Task: estimate the r2SCAN+rVV10 result for Na₄SnO₄ (space group P-1).
Answer: shear modulus 27 GPa and Young's modulus 69 GPa

Q: What does PBEsol give for Pt₂Si (space group I4/mmm)?
A: The shear modulus is 75 GPa and the Young's modulus is 203 GPa.

Q: What does r²SCAN give for RbNdTe₄ (space group P4/nbm)?
A: The shear modulus is 16 GPa and the Young's modulus is 41 GPa.

Task: estimate the r2SCAN+rVV10 result for Ho₃As₂S (space group Immm).
Answer: shear modulus 65 GPa and Young's modulus 157 GPa

Q: What does r2SCAN+rVV10 give for Sc₂(SeO₃)₃ (space group P6₃/m)?
A: The shear modulus is 15 GPa and the Young's modulus is 38 GPa.

Task: estimate the r2SCAN+U result for CaMn₂O₄ (space group Pbcm).
Answer: shear modulus 79 GPa and Young's modulus 196 GPa

Q: What does r²SCAN give for HfGeO₄ (space group I4₁/amd)?
A: The shear modulus is 95 GPa and the Young's modulus is 251 GPa.

Q: What does r²SCAN give for chalcopyrite CuInSe₂?
A: The shear modulus is 23 GPa and the Young's modulus is 62 GPa.
In experiments on CuInSe2 (I-42d), the shear modulus is 21.81 GPa (polycrystal, 295 K, from pulse-echo speeds of sound) and the Young's modulus is 58.94 GPa (polycrystal, 295 K, from pulse-echo speeds of sound).